First-principles data

Calculations on the point defect V_Si (q = 0) in beta-Si3N4 (28-atom cell) with PBE (remark: doubtful: the moment doesn't fit the electron count, so bands are partly filled on this k-mesh) yield a net spin magnetisation per cell of 3.88 μB and a largest atomic spin magnetic moment of 0.650 μB.
As measured, WO3 (hexagonal, P6/mmm) has an optical gap of 3.17 eV (nanostructure, hydrothermal nanosheet film grown with 20% ethanol, UV-Vis Tauc plot). With HSE06, we obtain for a (11-20) slab of h-WO3 in P6/mmm (12.4 Å film) a computed energy gap of 1.9 eV.
With PW91, we obtain for BaSrZrTiO6 in F-43m (remark: doubtful: it includes the strain energy of another functional's geometry) an enthalpy of formation of -3.2 eV/atom.
Calculations on a two-dimensional (2D) nanosheet of PdTa2Se5 with PBEsol yield a cell length a of 3.474 Å, a cell length b of 15.71 Å and an out-of-plane distance between the outermost atoms of 4.784 Å.
With PBE, we obtain for Bi substituting for Cr in BaCrO2 in P4/mmm (1 in 8) (remark: doubtful: the moment doesn't fit the electron count, so bands are partly filled on this k-mesh) a net spin magnetisation per cell of 2.706 μB and a largest atomic spin magnetic moment of 3.226 μB.
Calculations on W2MoC3 in P-6m2 with PBE yield a density of states within about 0.4 eV of the Fermi energy of 0.182 states/eV per atom.
With r2SCAN, we obtain for a (010) slab of HfTa2Nb2C5 in Cm (8.9 Å film) a surface formation energy of 1.6 J/m².
In the lab, C (P63/mmc) shows a work function of 4.8 eV (film, 7 layers, Kelvin probe force microscopy in ultra-high vacuum). With r2SCAN, we obtain for a two-dimensional (2D) nanosheet of C in R-3m (4 layers) (remark: doubtful) an E_vac − EF of 4.3 eV.